{"formula": "tetragonal barium carbide", "xc": "vdW-DF2", "average volume per atom [Å³ per atom]": 24.2}
{"formula": "Na3Sn2ClF6", "sg": "R-3c", "xc": "hybrid DFT (HSE06)", "average volume per atom [Å³ per atom]": 17.7}
{"formula": "lithium barium tantalum oxide (LiBa4Ta3O12)", "sg": "P63mc", "xc": "revPBE+D3", "average volume per atom [Å³ per atom]": 14.0, "experimental value": "volume = 13.91 Å³/atom (diffraction)"}
{"formula": "beta-manganese sulfide", "sg": "F-43m", "xc": "DFT (r2SCAN)", "average volume per atom [Å³ per atom]": 21.3, "experimental value": "volume = 21.95 Å³/atom (diffraction)"}
{"formula": "skutterudite rhodium triarsenide", "xc": "LAK", "average volume per atom [Å³ per atom]": 20.1, "experimental value": "volume = 18.86 Å³/atom (diffraction)"}
{"formula": "brunogeierite (iron orthogermanate)", "xc": "DFT (r2SCAN)", "average volume per atom [Å³ per atom]": 10.5, "experimental value": "volume = 10.63 Å³/atom (diffraction)"}
{"formula": "PdH", "sg": "Fm-3m", "xc": "r²SCANh", "average volume per atom [Å³ per atom]": 8.6, "experimental value": "volume = 8.12 Å³/atom (diffraction)"}
{"formula": "nickel sulfate", "sg": "Cmcm", "xc": "r²SCAN+rVV10", "average volume per atom [Å³ per atom]": 10.4, "experimental value": "volume = 10.68 Å³/atom (diffraction)"}
{"formula": "Heusler Ni2NbGa", "xc": "PBE+D3", "average volume per atom [Å³ per atom]": 13.0}
{"formula": "antifluorite magnesium plumbide", "xc": "RPBE", "average volume per atom [Å³ per atom]": 28.6, "experimental value": "volume = 26.38 Å³/atom (293 K, diffraction)"}
{"formula": "L21 Pd2ZrIn", "xc": "vdW-DF2", "average volume per atom [Å³ per atom]": 19.7}
{"formula": "wolframite-type MgMoO4", "sg": "P2/c", "xc": "r²SCAN+D4", "average volume per atom [Å³ per atom]": 10.8, "experimental value": "MgMoO4 (C2/m): volume = 13.23 Å³/atom (293 K, diffraction)"}
{"formula": "cesium gadolinium mercury selenide (CsGdHgSe3)", "sg": "Cmcm", "xc": "hybrid DFT (HSE06)", "average volume per atom [Å³ per atom]": 32.8, "experimental value": "volume = 30.58 Å³/atom (153 K, diffraction)"}
{"formula": "lithium zinc nitride", "sg": "F-43m", "xc": "revPBE+D3", "average volume per atom [Å³ per atom]": 9.3, "experimental value": "volume = 9.67 Å³/atom (diffraction)"}
{"formula": "beryllium bromide", "sg": "Ibam", "xc": "PET-OMat (a learned potential that was trained on PBE), at its own relaxed structure and not DFT's", "average volume per atom [Å³ per atom]": 35.7, "experimental value": "volume = 26.77 Å³/atom (diffraction)"}
{"formula": "RbAuCl4", "sg": "C2/c", "xc": "HSEsol", "average volume per atom [Å³ per atom]": 29.4, "experimental value": "volume = 29.33 Å³/atom (diffraction)"}
{"formula": "Magnéli phase V5O9", "xc": "DFT (PBEsol)", "average volume per atom [Å³ per atom]": 9.8, "experimental value": "volume = 10.09 Å³/atom (diffraction)"}
{"formula": "Ni2NbAl", "sg": "Fm-3m", "xc": "DFT (PBE)", "average volume per atom [Å³ per atom]": 13.5}
{"formula": "skutterudite CeRu4P12", "xc": "RPBE", "average volume per atom [Å³ per atom]": 15.8}
{"formula": "Li2Pd3B", "sg": "P4332", "xc": "r²SCAN+rVV10", "average volume per atom [Å³ per atom]": 12.8, "experimental value": "volume = 12.83 Å³/atom (diffraction)"}
{"formula": "intermetallic YCu", "sg": "Pm-3m", "xc": "DFT (PBEsol)", "average volume per atom [Å³ per atom]": 20.1}
{"formula": "ferrous sulfate", "sg": "Pnma", "xc": "PBE+U", "average volume per atom [Å³ per atom]": 12.5, "experimental value": "volume = 11.81 Å³/atom (293 K, diffraction)"}
{"formula": "Heusler Rh2MnSn", "sg": "Fm-3m", "xc": "DFT (PBEsol)", "average volume per atom [Å³ per atom]": 14.8, "experimental value": "volume = 15.27 Å³/atom (diffraction)"}
{"formula": "AlB2-type uranium diboride", "xc": "r²SCAN+D4", "average volume per atom [Å³ per atom]": 11.0, "experimental value": "volume = 11.28 Å³/atom (diffraction)"}
{"formula": "AlBr3", "sg": "P21/c", "xc": "optB86b-vdW", "average volume per atom [Å³ per atom]": 32.2, "experimental value": "volume = 33.86 Å³/atom (diffraction)"}
{"formula": "phosphoric acid", "sg": "P21/c", "xc": "hybrid DFT (HSE06)", "average volume per atom [Å³ per atom]": 11.0, "experimental value": "volume = 10.14 Å³/atom (diffraction)"}
{"formula": "rubidium indium sulfide (RbInS2)", "sg": "C2/c", "xc": "DFT (r2SCAN)", "average volume per atom [Å³ per atom]": 30.2, "experimental value": "volume = 29.33 Å³/atom (diffraction)"}
{"formula": "scheelite strontium tungstate", "xc": "PET-OMATPES (a learned potential that was trained on r²SCAN), at its own relaxed structure and not DFT's", "average volume per atom [Å³ per atom]": 14.7}
{"formula": "chromium(II) chloride", "sg": "Pnnm", "xc": "PBE0", "average volume per atom [Å³ per atom]": 25.0, "experimental value": "volume = 22.88 Å³/atom (diffraction)"}
{"formula": "intermetallic YbCd6", "sg": "I23", "xc": "r²SCAN0", "average volume per atom [Å³ per atom]": 22.8, "experimental value": "volume = 22.76 Å³/atom (diffraction)"}
{"formula": "zirconium germanide (Zr5Ge3)", "sg": "P63/mcm", "xc": "BEEF-vdW", "average volume per atom [Å³ per atom]": 20.0}
{"formula": "Heusler Ni2TiGa", "xc": "DFT (PBEsol)", "average volume per atom [Å³ per atom]": 12.3, "experimental value": "volume = 12.71 Å³/atom (diffraction)"}